First-principles data

Q: What does DFT-r2SCAN give for the Si_Mg[0] defect in chalcopyrite magnesium silicon arsenide (32-atom host supercell)?
A: The calculated largest Eg near the Fermi energy is 0.576 eV and the calculated E_LUMO − E_HOMO is 0.000 eV.
Experiment gives undoped MgSiAs2 (I-42d) a band gap of 1.83 eV.

Q: What does HSE06@PBE give for a neutral N vacancy (next to 3 Si) in ZrSi5N8 (space group I-4) (28-atom cell)?
A: The calculated largest Eg near the Fermi energy is 1.405 eV, the calculated E_LUMO − E_HOMO is 1.093 eV, the cell spin magnetic moment is 1 Bohr magnetons and the maximum local spin moment is 0.191 Bohr magnetons.